## AuCaO2 in Cmmm, #65
MS2 results
DOS within ~0.2 eV of EF: 0.050 states/eV per atom

## InB7P6As2 in P3m1, #156, +1.6% biaxial strain in (0001), no Poisson relaxation
SCAN results
DOS within ~0.4 eV of EF: 0.110 states/eV per atom

## ordered MnNi2Si0.5Ge0.5 in P4/mmm, #123
PBEsol+SOC results
magnetic moment: 0.92 Bohr magnetons per atom

## Al5RuTi in P4/mmm, #123, -3% isotropic strain within the (001) plane
PET-OMAD-S (machine-learned potential) results
atomic volume: 15.3 Å³/atom

## ScHI2 in R3m, #160
rVV10 results
formation energy per atom: -1.23 eV per atom

## Ni3CoMo4Si4 in Pm, #6, cell parameters taken from Ti4CoNi3Si4
GGA-PBEsol results
DOS within ~0.4 eV of EF: 0.778 states/eV per atom

## Pd5Ni5Ta2 in Pmmm, #47, uniaxially strained by -3% along [010]
LDA (VWN) results
DOS within ~0.4 eV of EF: 0.777 states/eV per atom

## 1T-TiSe2, uniaxially strained by +1.5% along [11-20]
LDA results
atomic volume: 20.5 Å³/atom
experiment: unstrained TiSe2 (P-3m1): volume 21.80 Å³/atom (diffraction)

## ordered In0.5Al0.5P0.25As0.75 in Cmm2, #35
GGA-PBEsol results
atomic volume: 24.7 Å³/atom

## Mn6ZnGeN2 in P4/mmm
MS1 results
remark: doubtful: the cell isn't fully relaxed
atomic volume: 12.0 Å³/atom

## C30H12O4 in P-1, #2, 2 GPa
r2SCAN+D3(BJ) results
atomic volume: 8.5 Å³/atom
experiment: C30H12O4 (P-1) at ambient pressure: volume 9.64 Å³/atom (100 K, diffraction)

## CoNiPt2 in P-6m2
MACE-MPA-0 (machine-learned potential) results
GH: 80.14 GPa
Young's modulus E in the Hill approximation: 214.2 GPa
elastic tensor component C11: 361.4 GPa
elastic tensor component C12: 186.7 GPa
elastic tensor component C13: 141.6 GPa
elastic tensor component C33: 318.5 GPa

## Ga2Mn5Ge in I-4m2, #119, +2% isotropic strain within the (001) plane
r²SCAN results
remark: not the ground state
atomic volume: 14.2 Å³/atom

## ferberite (WFeO4) in P2/c, #13
r²SCAN results
atomic volume: 11.0 Å³/atom
experiment: volume 11.25 Å³/atom (diffraction)

## Cd2Co2AuRhTa2 in P-4m2, #115, +2% isotropic strain within the (110) plane
GGA-PBEsol results
strain along the (110) plane normal: -1.676 %

## MnTaSe5 in P2_1/m, #11
r2SCAN+rVV10 results
remark: not the ground state
atomic volume: 21.9 Å³/atom

## Sr2BiSbO4BrCl in Pm, at 2 GPa
GGA-PBEsol results
harmonic mean of the directional hole effective masses: 1.321 m0

## Zn2Ba2As2O in I4/mmm, #139
MACE-MPA-0 (machine-learned potential) results
elastic tensor component C44: 17.34 GPa
Poisson's ratio (Voigt–Reuss–Hill average): 0.260

## Cu4Ni3Ru in Cmm2, #35
r²SCAN results
DOS within ~0.2 eV of EF: 0.918 states/eV per atom
spin polarization ratio near the Fermi energy: -51.92 %
GH: 70.00 GPa
Young's modulus E in the Hill approximation: 187.0 GPa
largest local spin magnetic moment μ_spin: 1.150 μ_B
Poisson's ratio (Voigt–Reuss–Hill average): 0.336

## ZrNb2S4Te2 in P-3m1, #164
PBEsol+DMFT results
calculated E_gap: 0.00 eV

## In2Se3S2 in Cm, #8
r²SCAN results
remark: doubtful
harmonic mean of the directional hole effective masses: 0.853 m0

## NiCoP in P4/nmm, #129, +3% isotropic strain within the (100) plane
LDA results
remark: doubtful: the average over energy may be far from the value at the Fermi level itself, and can even change the other way
DOS within ~0.2 eV of EF: 0.247 states/eV per atom

## TaAuF6 in P4_2/mcm, #132
SG4 results
atomic volume: 15.4 Å³/atom

## VSn2PtS8 in P-3m1, spins alternating (0001) planes
rev-vdW-DF2 results
magnetic moment: 0.00 Bohr magnetons per atom

## CsK2Cu3C6 in C2/m
GGA-PBEsol results
harmonic mean of the directional hole effective masses: 1.005 m0

## SnAlV6 in P-3, #147
r²SCAN results
DOS within ~0.4 eV of EF: 1.217 states/eV per atom
E − E(Pm-3 ordering): -21.51 meV atom⁻¹

## cubic PbBaO3 in Pm-3m, #221
r²SCAN results
DOS within ~0.2 eV of EF: 0.233 states/eV per atom

## ordered Ga0.25Al0.75Sb0.25P0.25As0.5 in Imm2, #44, Imm2 ordering, 100% unlike pairs
GFN1-xTB (tight binding) results
E − E(Amm2 ordering): -3.849 meV atom⁻¹

## Ir2Nb in Cmcm, #63
LDA results
DOS within ~0.2 eV of EF: 0.871 states/eV per atom

## CuIr5 in P4/mmm, #123, cell parameters taken from Ni5Cu
SCAN results
DOS within ~0.2 eV of EF: 0.586 states/eV per atom

## Pb3Te2Br2 in C2/m, #12, -1.5% isotropic strain within the (001) plane
r²SCAN results
strong-absorption edge at α = 10 × 10⁴ cm⁻¹: 2.058 eV
reflectivity R(λ = 589 nm): 39.75 %
index of refraction n for 589 nm light: 4.338
extinction coefficient at 589 nm: 0.550
index of refraction n for 193 nm light: 0.915
extinction coefficient at 193 nm: 1.242

## Ni6CrW in Pmm2, #25, uniaxially strained by -1% along [010]
r²SCAN results
DOS within ~0.4 eV of EF: 0.828 states/eV per atom
largest local spin magnetic moment μ_spin: 2.602 μ_B